DFT results

R-phase BiFeO3 by DFT-r2SCAN => maximum local magnetic moment 3.75 Bohr magnetons, saturation magnetization 0.00 T, magnetic energy difference ΔE = E_other − EFM (lowest-energy other order) -280.2 meV per magnetic atom [measured: ordered moment = 4.11 μB (rhombohedrally distorted perovskite, single crystal, for Fe); BiFeO3 (R3c): saturation magnetisation = 0.01488 T (film, 298 K, weak ferromagnetism, maximum field 2387 kA/m)]
AgCrS2 [R3m] by DFT-r2SCAN => maximum local magnetic moment 2.76 Bohr magnetons, saturation magnetization 0.00 T, magnetic energy difference ΔE = E_other − EFM (lowest-energy other order) -3 meV per magnetic atom [measured: ordered moment = 2.66 μB (for Cr, 1.5 K, neutron powder diffraction)]
Ti2MnFe [Fm-3m] by DFT-r2SCAN (remark: the magnetic order is undecided) => maximum local magnetic moment 2.65 Bohr magnetons, saturation magnetization 0.40 T, absolute DOS spin polarization at EF 46 %, magnetic energy difference ΔE = E_other − EFM (lowest-energy other order) -0.8 meV per magnetic atom
MnRh2Al4 [R-3m] by DFT-r2SCAN => maximum local magnetic moment 3.47 Bohr magnetons, saturation magnetization 0.00 T, absolute DOS spin polarization at EF 0.0 %, magnetic energy difference ΔE = E_other − EFM (lowest-energy other order) -12 meV per magnetic atom
CsMnO(TeO3) [C2/m] by PBE+U => maximum local magnetic moment 3.28 Bohr magnetons, saturation magnetization 0.00 T, magnetic energy difference ΔE = E_other − EFM (lowest-energy other order) -23 meV per magnetic atom
Ta2CoC [P6_3/mmc] by DFT-r2SCAN => maximum local magnetic moment 1.53 Bohr magnetons, saturation magnetization 0.00 T, absolute DOS spin polarization at EF 0.0 %, magnetic energy difference ΔE = E_other − EFM (lowest-energy other order) -37 meV per magnetic atom
Mg2Cr(PO4)2 [P-1] by r2SCAN+U (remark: the magnetic order is undecided) => maximum local magnetic moment 3.08 Bohr magnetons, saturation magnetization 0.32 T, magnetic energy difference ΔE = E_other − EFM (lowest-energy other order) 0.0 meV per magnetic atom
Li8Ba2Cd9 [R-3m] by DFT-r2SCAN => maximum local magnetic moment 0.07 Bohr magnetons, saturation magnetization 0.02 T, absolute DOS spin polarization at EF 9 %, magnetic energy difference ΔE = E_other − EFM (lowest-energy other order) 17 meV per magnetic atom
W3MnB4 [Amm2] by DFT-r2SCAN (remark: the magnetic order is undecided) => maximum local magnetic moment 2.57 Bohr magnetons, saturation magnetization 0.35 T, absolute DOS spin polarization at EF 5 %, magnetic energy difference ΔE = E_other − EFM (lowest-energy other order) -2 meV per magnetic atom
KSrCuWO6 [F-43m] by DFT-r2SCAN => maximum local magnetic moment 1.01 Bohr magnetons, saturation magnetization 0.00 T, magnetic energy difference ΔE = E_other − EFM (lowest-energy other order) -141 meV per magnetic atom
CsAgMnF6 [Imma] by r2SCANh => maximum local magnetic moment 2.83 Bohr magnetons, saturation magnetization 0.24 T, magnetic energy difference ΔE = E_other − EFM (lowest-energy other order) 6 meV per magnetic atom
GdCu3S3 [P-31m] by DFT-PBE => maximum local magnetic moment 6.84 Bohr magnetons, saturation magnetization 0.00 T, magnetic energy difference ΔE = E_other − EFM (lowest-energy other order) -7 meV per magnetic atom
Ca2MnMoO6 [R-3] by r2SCAN+U => maximum local magnetic moment 4.00 Bohr magnetons, saturation magnetization 0.30 T, magnetic energy difference ΔE = E_other − EFM (lowest-energy other order) -30 meV per magnetic atom
Fe5O4(PO4)2 [P-1] by r2SCAN+U => maximum local magnetic moment 3.95 Bohr magnetons, saturation magnetization 0.00 T, magnetic energy difference ΔE = E_other − EFM (lowest-energy other order) -53 meV per magnetic atom
GdRh5Cd3B [P2/m] by DFT-r2SCAN => maximum local magnetic moment 7.05 Bohr magnetons, saturation magnetization 0.00 T, absolute DOS spin polarization at EF 0.0 %, magnetic energy difference ΔE = E_other − EFM (lowest-energy other order) 0.0 meV per magnetic atom
Sr2FeRuO6 [C2/m] by r2SCAN+U => maximum local magnetic moment 3.92 Bohr magnetons, saturation magnetization 0.00 T, magnetic energy difference ΔE = E_other − EFM (lowest-energy other order) -66 meV per magnetic atom